DFT results

We ran PBEsol on the (1 0 0) face of SrInAlTe₄ (space group P4/nbm, No. 125) (film thickness 8.2 Å) and found that its ionization potential is 5.56 eV.
When MgZnHf₂N₄ (space group C2, No. 5) is calculated with r²SCANh, the median photon energy of the optical transitions is 7.421 eV.
When the (1 0 0) face of CdHg₂S₃ (space group I-4m2, No. 119) (film thickness 4.1 Å) is calculated with HSE06, the ionization potential is 6.19 eV.
When Ga₈Te₃Se₅ (space group Cm, No. 8) is calculated with HISS, the calculated minimum direct band gap is 1.714 eV.
When a neutral Mn-on-Sc antisite in Sc2MnNi2 (space group C2/m) (30-atom cell, from the pure elements) is calculated with PBEsol, the formation energy is 1.46 eV.
When Co₂Pd₃Ni₃ (space group Cm, No. 8) is calculated with HISS (remark: doubtful: the cells may be in different spin or electronic states, so their differences needn't come from the stated change), the DOS within ~0.4 eV of EF is 0.250 states/eV per atom, the spin polarization around the Fermi energy is -14.23 % and the largest local spin magnetic moment μ_spin is 2.267 μ_B.
When Ti₈AgPdZn₂ (space group I4/mmm, No. 139) is calculated with r²SCAN+D3(BJ), the enthalpy of formation is -0.23 eV per atom.
We ran HSE06 on the (100) surface of Ba2CdBi2 (space group Cmc21) (7.5 Å film) and found that its calculated minimum direct band gap is 0.708 eV.
When Hf₂ZrTiN₂ (space group Amm2, No. 38) is calculated with r2SCAN, the lattice constant a is 3.210 Å, the unit-cell parameter b is 7.534 Å, the unit-cell parameter c is 7.338 Å, the density is 9.809 g/cm^3, the mean nearest-neighbour distance is 2.167 Å and the shortest interatomic distance is 2.094 Å.
When a neutral missing Nb atom (VNb) in LaNbO₄ (space group P2/c, No. 13) (24-atom supercell, elemental reference states) is calculated with PET-OMat-S (machine-learned potential), the formation energy is 15.85 eV.
We ran SCAN+rVV10 on Ga₈PAs₆Sb (space group Pm, No. 6) and found that its calculated widest DOS gap near the Fermi level EF is 0.237 eV and its calculated E_gap (HOMO-LUMO) is 0.237 eV.
We ran optPBE-vdW on the (111) surface of Rb2ReBr6 (space group Fm-3m) (12.1 Å film) (remark: not the ground state) and found that its largest local spin magnetic moment μ_spin is 2.345 μ_B.
When Au₂SiO₃ (space group Cc, No. 9) is calculated with r2SCAN (remark: doubtful: two programs disagree under PBEsol), the mean nearest-neighbour distance is 1.755 Å, the unit-cell parameter b is 11.39 Å and the unit-cell parameter c is 5.007 Å.
When SiGe₅C₄ (space group Cm, No. 8) is calculated with r2SCAN, the mean atomic volume is 13.3 Å^3/atom.
When a (001) film of LiCaAs (about 8 Å thick, with Ba for the outermost Ca) is calculated with r2SCAN, the ionization potential is 1.79 eV.
We ran HISS on the (100) surface of NbNi2Si2 (space group I4/mmm) (7.2 Å film) (remark: doubtful: it includes the strain energy of another functional's geometry) and found that its surface energy γ is 2.79 J/m^2.
We ran HSE06 on the (10-10) face of Pd₆Sb₂P (space group P-62m, No. 189) (film thickness 18.0 Å) and found that its DOS within ~0.2 eV of EF is 0.342 states/eV per atom.
When the (11-20) face of Eu₂O₂S (space group P-3m1, No. 164) (film thickness 5.8 Å) is calculated with PBEsol, the magnetic moment per atom is 2.40 Bohr magnetons per atom.
When neutral Zn on the Cd site (ZnCd) (site 1 of 2) in MgCd₂Zn₃S₆ (space group Cm, No. 8) (36-atom supercell, elemental reference states) is calculated with PBEsol, the formation energy is -0.41 eV.
When MgTaPt₂ (space group P4/mmm, No. 123) is calculated with r2SCAN, the DOS within ~0.2 eV of EF is 0.349 states/eV per atom and the average band velocity magnitude at EF is 6.711 10⁵ m/s.
When the (10-11) face of WB₂ (space group R-3m, No. 166) (film thickness 12.3 Å) is calculated with r²SCAN+SOC, the calculated bandgap energy is 0.00 eV. In the lab, bulk WB2 (P63/mmc) shows a band gap of 0 eV (metallic, no gap).
When Co10Ni5Pt (space group Immm) is calculated with MACE-MPA-0 (machine-learned potential), the bulk modulus is 221 GPa.
When BaSrZn2SiSn (space group P3m1) is calculated with vdW-DF2, the DOS within ~0.2 eV of EF is 0.258 states/eV per atom.
When Co₆Al₅CdSi₃ (space group C2/m, No. 12) (two dopants in close proximity) is calculated with OFR2, the DOS within ~0.4 eV of EF is 0.629 states/eV per atom.